Computed values

At the r²SCAN level, κ-AlCCo3 [Pm-3m] shows a compression modulus of 224 GPa.
At the r²SCAN level, NPd2V2 [R-3m] shows a compression modulus of 183 GPa.
At the r²SCAN level, Hf16Li8N21 [C2/m] shows a compression modulus of 204 GPa.
At the GGA-PBEsol level, CsHf6N12Zr3 [P31m] shows a compression modulus of 83 GPa.
In experiments on AlO3Sc (Pnma), the bulk modulus is 232 GPa (orthorhombic perovskite, 298 K). At the r²SCAN level, AlO3Sc perovskite [Pnma] shows a compression modulus of 228 GPa.
At the r²SCAN level, CsBaCa2SiAs [P4/nmm] shows a compression modulus of 26 GPa.
Measurements on FeO4V (P2/c) find a bulk modulus of 174 GPa (high-pressure powder XRD). At the r²SCAN level, FeO4V [P-43m] shows a compression modulus of 175 GPa.
At the r²SCAN level, GaPt2Sb [Pmmn] shows a compression modulus of 147 GPa.
At the r²SCAN level, AgSn2Y [P4/mmm] shows a compression modulus of 70 GPa.
At the r²SCAN level, CsSc6Se8 [P2/m] shows a compression modulus of 39 GPa.
At the r²SCAN+rVV10 level, SSc2Te [R3m] shows a compression modulus of 89 GPa.
Measurements on CrVO4 (Cmcm) find a bulk modulus of 63 GPa (CrVO4-type). According to r²SCAN+U, orthorhombic CrVO4 [Cmcm] has a compression modulus of 109 GPa.